First-principles data

Crystal; Space group; Case; Method; Calculated bandgap [eV]; expt.
Ta2Nb2C3Si; R3m; -; DFT-LDA; 0.00; -
ZrHfSe₄; -; freestanding sheet, +1% biaxial strain in its plane; r2SCAN meta-GGA; 0.96; -
cubic aluminum nitride; F4̄3m; +2% uniaxial strain along [001], other dimensions held; GW (G0W0 from PBE); 4.52; unstrained AlN (zincblende, F-43m): band gap 5.34 eV
orthorhombic Al₂LuLaO₆; Pmma; -1.2% biaxial strain in the (010) plane; PBE+D3(BJ); 4.09; -
monoclinic Al₃Ga₂InAs₆; Pm; +4.5% shear strain between [010] and [001]; HSE06@PBE; 1.39; -
trigonal MoWSTe₃; P3m1; -2% biaxial strain in the (0001) plane; PBEsol0; 1.50; -
NaCl-type lutetium bismuthide; -; -0.8% uniaxial strain along [111]; WC; 0.00; unstrained LuBi (Fm-3m): band gap 0 eV (metallic, no gap)
orthorhombic HgZnMgTe₃; Imm2; +2% biaxial strain in the (001) plane; PBE0@PBE; 2.00; -